DFT results

According to PBEsol, a (10-10) film of NiTe (nickel(II) telluride) (with a thickness of about 14 Å) has a work function of 4.67 eV.
According to PBE+D3, AgPS₃(110) surface [C2/m, no. 12] (5.7 Å slab) has an electron affinity of 4.17 eV.
At the PBE level, neutral interstitial tungsten (Wᵢ) in WCoSi₄ [P4/mmm, no. 123] (supercell of 24 atoms) shows a density of states within about 0.4 eV of the Fermi level of 0.375 states/eV per atom.
At the PBE level, cubic rubidium tetrahydroborate(001) surface [F4̄3m, no. 216] (7.0 Å slab) shows a calculated band gap of 5.58 eV.
According to HSE06@PBE, a sheet of MoSeTe [P3̄m1, no. 164] (layer count 4) has a calculated band gap of 0.97 eV.
At the LDA (VWN) level, TiSnSe₄ [P2/m, no. 10] shows a density of states within about 0.2 eV of the Fermi level of 0.313 states/eV per atom.
At the PBE level, ordered Zr₀.₅Ti₀.₅Si(100) surface [Pmn2₁, no. 31] (3.7 Å slab) shows a work function of 4.02 eV.
According to PBEsol, Cs4I3Br [Pm-3m] has a density of 3.824 g/cm³, a mean distance to the nearest neighbour of 3.776 Å, a lattice constant a of 7.553 Å, a mean distance from I to its 6 nearest neighbours of 3.776 Å and a mean distance from Br to its 6 nearest neighbours of 3.776 Å.
At the HSE06@PBE level, InGaAl₂N₄ [Pm, no. 6] shows a calculated widest gap near the Fermi level of 2.539 eV and a calculated gap between filled and empty levels of 2.539 eV.
At the PBE level, substitutional zinc on the cobalt site (Zn_{Co}) (next to 6 Co, 1 Ge and 6 Si) in ordered CoGe₀.₂₅Si₀.₇₅ [R3, no. 146] (1-in-16 replacement) shows a substitution energy of 2.19 eV.
According to EAM (force field), Co₂CuAg [P6̄m2, no. 187] has a shear modulus (Hill average) of 44.57 GPa, a Young's modulus (Hill average) of 121.0 GPa, an elastic constant C11 of 202.3 GPa, an elastic constant C12 of 124.3 GPa, an elastic constant C13 of 95.30 GPa and an elastic constant C33 of 240.3 GPa.
According to PBEsol, substitutional lead on the chromium site (Pb_{Cr}) in NaLiCr₂F₈ [Immm, no. 71] (1-in-6 replacement) has a lattice constant a of 6.274 Å, a lattice constant b of 6.690 Å, a lattice constant c of 7.196 Å, a mean distance from the doped site to its 6 nearest neighbours of 2.366 Å and a change in volume per atom of 6.350 %.
According to PBE0@PBE, the (100) surface of Ag3PS4 [Pmn21] (3.8 Å film) has a calculated band gap of 3.48 eV. In experiments on bulk Ag3PS4 (Pmn21), the band gap is 2.43 eV (powder, diffuse reflectance).
At the SevenNet-l3i5 (machine-learned potential) level, D019 Fe₃Ga(0001) surface (8.2 Å slab) shows a surface energy of 1.51 J/m2.
According to PBEsol, substitutional gallium on the silicon site (Ga_{Si}) (next to 1 Si and 3 Sn) in ordered Si₀.₅Sn₀.₅ [P3m1, no. 156] (1-in-12 replacement) has a density of states within about 0.4 eV of the Fermi level of 0.165 states/eV per atom.
At the LDA level, a neutral niobium vacancy (V_{Nb}) in schiavinatoite (BNbO₄) (supercell of 36 atoms) shows a net spin moment of the cell of 5 μB and a largest spin moment on one atom of 0.585 μB.